Computed values

NaRaPO4 [P3m1] was studied in DFT (r2SCAN), where its energy above hull equals 1 meV/atom, its cohesive energy equals 5.28 eV/atom, its density equals 5.48 g/cm³ and its formation energy with spin-orbit coupling equals -2.804 eV/atom.

Within GW (G₀W₀@r²SCAN), Sc2GaF9 [P-3m1] is found to have a calculated least direct gap of 11.81 eV, a quasiparticle weight at valence top of 0.79, a quasiparticle weight at conduction bottom of 0.88, a calculated band gap with spin-orbit coupling of 11.67 eV and a calculated least direct gap with spin-orbit coupling of 11.80 eV.

Within r²SCAN+U+rVV10, RbBiNiCl6 [P312] is found to have a band centre from the valence band top (filled shells, Ni 3d) of -3.12 eV, an electrons per atom (filled shells, Cl 3p) of 5.5 and a band centre from the valence band top (filled shells, Cl 3p) of -1.74 eV.

Within DFT (r2SCAN), NiHg [Pm-3m] is found to have a volume of 15.1 Å³ per atom. Experiment gives NiHg (P4/mmm) a volume of 13.99 Å³/atom (diffraction).

Rb4PaNp3S8 [R-3m] was studied in r²SCAN+rVV10, where its mean Bader charge (Rb) equals 0.79 e, its mean Bader charge (Pa) equals 2.14 e, its mean Bader charge (Np) equals 1.82 e and its mean Bader charge (S) equals -1.34 e.

SrPdZnSi2 [I-4m2] was studied in DFT (r2SCAN), where its states at the Fermi level equals 0.30 per eV per atom.

Within DFT (r2SCAN), Sr4Ti3O10 [I4/mmm] is found to have a shear modulus of 99.1 GPa, a Young's modulus of 247 GPa, a Poisson ratio of 0.25, a density of 5.06 g/cm³, a hydrostatic bulk modulus of 162 GPa and a universal anisotropy index of 0.04.

C14H26CuO20S2 [P-1] was studied in r²SCAN+rVV10 shifted to the HSE06 gap, where its onset of direct absorption at 1 per μm equals 5.16 eV, its calculated onset above band gap equals 1.67 eV, its onset of direct absorption at 10 per μm equals 5.25 eV, its direct absorption at 589 nm equals 0.00 per μm and its efficiency of an ideal solar cell 0.5 μm thick by direct absorption equals 0.1 %.

Ba4TeSeS2 [P2/m] was studied in r²SCAN+rVV10, where its electrons per atom (filled shells, Ba 5p) equals 6.0, its band centre from the valence band top (filled shells, Ba 5p) equals -12.16 eV, its electrons per atom (filled shells, Te 5s) equals 1.8, its band centre from the valence band top (filled shells, Te 5s) equals -9.06 eV, its electrons per atom (filled shells, Te 5p) equals 5.4 and its band centre from the valence band top (filled shells, Te 5p) equals -0.77 eV.

C12H12N2 [P-1] was studied in r²SCAN+rVV10, where its electron density of states mass equals 3.6 m_e, its effective density of conduction states at 300 K equals 1.7e+20 per cm³, its distance to the next conduction band equals 0.06 eV, its hole mass equals 11 m_e, its hole density of states mass equals 12 m_e and its effective density of valence states at 300 K equals 1.1e+21 per cm³.

BaMgPt2Al [I-4m2] was studied in DFT (r2SCAN), where its formation energy equals -0.90 eV per atom.

Within DFT (r2SCAN), YPdPtIn [P-6m2] is found to have a formation energy of -0.98 eV per atom.